DFT results

DFT-PBE predicts that MgHg<sub>4</sub>O<sub>5</sub> in R3m has a V/N of 17.0 Å³/atom.
In experiments on Ni2MnIn (Fm-3m), the ordered moment is 3.7 μB (for Mn, 15 K, XMCD). DFT-PBE predicts that Ni<sub>2</sub>MnIn in Fm-3m has an average DOS within approximately ±0.2 eV of the Fermi level of 0.691 states/eV per atom, an average band velocity magnitude at E<sub>F</sub> of 4.657 10⁵ m/s, a spin polarization near the Fermi level of -34.56 % and a maximum spin magnetic moment on a single atom of 3.577 μB.
r²SCAN+D3(BJ) gives Sn<sub>2</sub>GeSi in R3m an average DOS within approximately ±0.2 eV of the Fermi level of 0.135 states/eV per atom.
DFT-PBEsol predicts that a two-dimensional crystal of boron nitride (BN) (+1.5% biaxial strain in its plane) has a valence band maximum below the vacuum level of 5.95 eV.
DFT-r2SCAN predicts that Hg<sub>4</sub>S<sub>3</sub>Se in P3m1 (on the lattice of Cd4S3Se) has a bulk modulus K of 63 GPa.
SevenNet-l3i5 (machine-learned potential) predicts that MoFeB<sub>2</sub> in Pmc2<sub>1</sub> (+1% biaxial strain in the (100) plane) has an E<sub>strained</sub> − E<sub>unstrained</sub> of 2.461 meV atom⁻¹ and an average in-plane stress (tensile positive) of 4.189 GPa.
PET-OMAD-S+D3(BJ) (machine-learned potential) predicts that Mg<sub>4</sub>SSe<sub>2</sub>Te in Pmm2 has a bulk modulus K of 48 GPa.
DFT-PBEsol predicts that Ta3VO10 in Amm2 (remark: doubtful) has a m<sub>h</sub>* (harmonic average over directions) of 4.298 m0.
WC predicts that antiperovskite Co<sub>3</sub>GaN (on the lattice of Cr3GaN) has an average DOS within approximately ±0.2 eV of the Fermi level of 0.608 states/eV per atom, a spin polarization near the Fermi level of -28.30 % and a maximum spin magnetic moment on a single atom of 0.905 μB.
DFT-PBEsol gives KBiTi<sub>2</sub>O<sub>6</sub> in Amm2 (remark: doubtful: it includes the strain energy of another functional's geometry) a formation energy of -2.53 eV atom⁻¹.
DFT (LDA) gives hexagonal tripotassium antimonide (+2% biaxial strain in the (0001) plane) an E<sub>strained</sub> − E<sub>unstrained</sub> of 3.678 meV atom⁻¹ and an average in-plane stress (tensile positive) of 0.709 GPa.
DFT-PBEsol predicts that TaNbC<sub>2</sub> in P-6m2 has a formation energy of -0.44 eV atom⁻¹.
DFT-PBEsol predicts that Co<sub>2</sub>Pd in I4/mcm has a crystal density of 9.455 g/cm³, a mean nearest-neighbour distance of 2.256 Å, an a of 5.620 Å, a c of 4.988 Å and an average nearest-neighbor distance at the 10-coordinate Pd site of 2.514 Å.
DFT-PBEsol predicts that 4H-ZnS in P63mc (+3.6% biaxial strain in the (0001) plane) has an E<sub>strained</sub> − E<sub>unstrained</sub> of 22.08 meV atom⁻¹ and an average in-plane stress (tensile positive) of 5.146 GPa.
DFT-PBEsol predicts that ditantalum pentoxide (Ta<sub>2</sub>O<sub>5</sub>) in Pmmn (+3% biaxial strain in the (100) plane) has a maximum first-shell Ta–neighbour separation r<sub>max</sub> of 2.270 Å and an ε<sub>⊥</sub> (normal to the (100) plane) of -2.258 %.
DFT-PBE gives Hf<sub>2</sub>Ti<sub>2</sub>CN<sub>3</sub> in Pmm2 an a of 3.136 Å, a b lattice parameter of 4.454 Å, a c of 6.251 Å, a crystal density of 9.639 g/cm³, a mean nearest-neighbour distance of 2.185 Å and a min. N–1NN distance of 2.133 Å.
GFN1-xTB (tight binding) predicts that GeSi<sub>3</sub> in Pmn2<sub>1</sub> (-1.5% biaxial strain in the (001) plane) has a lowest ω<sub>opt</sub>(Γ) (< 0 if imaginary) of 79.38 cm⁻¹.
In experiments on Pd (phase not stated), the band gap is 0 eV (a metal, no gap). WC gives palladium (Pd) in Fd-3m a calculated E<sub>gap</sub> of 0.00 eV.
MS2 gives LiAg2Bi in Fm-3m (remark: doubtful) an average DOS within approximately ±0.2 eV of the Fermi level of 0.156 states/eV per atom.
SevenNet-0 (machine-learned potential) predicts that BiIn2GaS6 in R3 has a bulk modulus K of 67 GPa.
In experiments on Ni (Fm-3m), the C12 is 147.3 GPa (fcc), the C44 is 123.5 GPa (fcc, single crystal, 300 K, adiabatic), the ordered moment is 0.6 μB (for Ni, reduced to saturation at 0 K), the Poisson's ratio is 0.306 (isotropic, unmagnetised), the longitudinal speed of sound is 6.04 km/s (polycrystal, 295 K) and the transverse speed of sound is 2.988 km/s (polycrystal, ultrasonic). DFT-PBE predicts that fcc nickel has an elastic stiffness c12 of 157.0 GPa, an elastic stiffness c44 of 127.6 GPa, a maximum spin magnetic moment on a single atom of 0.607 μB, a polycrystalline Poisson's ratio ν (Hill average) of 0.295, an aggregate compressional wave velocity V<sub>P</sub> of 5.974 km/s and an isotropic aggregate V<sub>S</sub> of 3.223 km/s.
DFT-PBE gives WN2 in P63/mmc a lowest ω<sub>opt</sub>(Γ) (< 0 if imaginary) of 121.7 cm⁻¹.
DFT-PBEsol predicts that Ti3Ta2Al11 in P4mm (+2.4% uniaxial strain along [100]) has a V/N of 15.8 Å³/atom.
DFT-PBEsol gives PtCo<sub>2</sub>NiB<sub>4</sub> in Pm an average DOS within approximately ±0.2 eV of the Fermi level of 0.520 states/eV per atom.
revPBE predicts that WMo3N4 in P-3m1 (-1.5% uniaxial strain along [0001]) has an average DOS within approximately ±0.2 eV of the Fermi level of 0.369 states/eV per atom.
DFT-PBEsol gives SrMgNi4O8 in I-4m2 (spins alternating (100) planes) a V/N of 12.3 Å³/atom.
DFT-PBEsol gives Ga<sub>5</sub>Al<sub>3</sub>N<sub>8</sub> in Cm (+1.5% uniaxial strain along [001]) a V/N of 11.1 Å³/atom.
DFT-PBEsol predicts that In<sub>2</sub>GaAlS<sub>6</sub> in P-6m2 has a m<sub>h</sub>* (harmonic average over directions) of 0.865 m0, a G<sub>H</sub> of 30.09 GPa, a Young's modulus (Voigt–Reuss–Hill average) of 80.52 GPa, an elastic stiffness c11 of 117.0 GPa and an elastic stiffness c12 of 82.71 GPa.
MACE-MPA-0 (machine-learned potential) gives cubic antiperovskite La<sub>3</sub>AlN (remark: without LO-TO splitting) a highest phonon wavenumber at q = 0 (without LO–TO splitting) of 207 cm⁻¹.
DFT-PBEsol gives monoclinic Ge₂SeSO₆ in Pm an average nearest-neighbor distance at the 9-coordinate Ge site of 2.792 Å.
MACE-MPA-0 (machine-learned potential) predicts that PbSi<sub>2</sub>CGe<sub>2</sub> in Imm2 has a G<sub>H</sub> of 16.60 GPa and a Young's modulus (Voigt–Reuss–Hill average) of 43.98 GPa.
DFT-PBEsol predicts that Sr<sub>2</sub>HfZrO<sub>6</sub> in I4/m (+0.8% biaxial strain in the (001) plane) (remark: doubtful) has a m<sub>h</sub>* (harmonic average over directions) of 2.198 m0.